## delta′-Ti<sub>2</sub>N
LDA results
remark: doubtful: it includes the strain energy of another functional's geometry
ΔH<sub>f</sub>: -1.62 eV atom⁻¹
measured: Ti2N (P42/mnm): formation enthalpy -397.4 kJ/mol (handbook value quoted as experimental)

## rock-salt BaO (Fm-3m), (001) surface, 11.0 Å film
WC results
E<sub>vac</sub> − E<sub>CBM</sub>: 0.31 eV
measured: BaO (Fm-3m): electron affinity 1 eV